DFT results

Crystal  Symmetry  Case  Functional  Remark  Volume [Å^3/atom]  experiment
tetragonal CsO2  -  under biaxial strain of +2.4% in the (001) plane  r2SCAN meta-GGA  -  24.1  unstrained CsO2 (I4/mmm): volume = 24.55 Å³/atom (diffraction)
C4H5N3O5  P-1  +1.5% biaxial strain in the (001) plane  rVV10  -  9.6  unstrained C4H5N3O5 (P-1): volume = 9.84 Å³/atom (170 K, diffraction)
ordered Sn0.25Ge0.125Si0.625  Imm2  -  r2SCAN meta-GGA  -  23.9  -
Co5Al  P4/mmm  -  EAM (force field)  doubtful: it relaxed to a cell whose proportions differ from the given one's by over 8%  12.0  -
HfOS  P213  -  PET-OMat-S (machine-learned potential)  -  15.4  -
NiAs-type ZrTe  -  -  PET-OMat-S (machine-learned potential)  -  24.1  volume = 22.49 Å³/atom (diffraction)
Ba2Al2O5  P4/mmm  at p = 20 GPa  TM  -  11.9  -
La3RhSe2  I4/mmm  -  PET-OMat-S (machine-learned potential)  -  28.1  -
chalcopyrite CuAlSe2  -  +1% uniaxial deformation along [001]  HSE06 hybrid DFT  -  21.9  unstrained CuAlSe2 (I-42d): volume = 21.54 Å³/atom (diffraction)
Ti5Te4  I4/m  -1% uniaxial deformation along [110]  DFT (PBEsol)  -  20.5  unstrained Ti5Te4 (I4/m): volume = 21.65 Å³/atom (diffraction)
Cs5AuO2Te  P4/mmm  -1.5% uniaxial deformation along [001]  DFT (PBEsol)  -  37.4  -
IrNi7  Fm-3m  -  MACE-MPA-0 (machine-learned potential)  -  11.5  -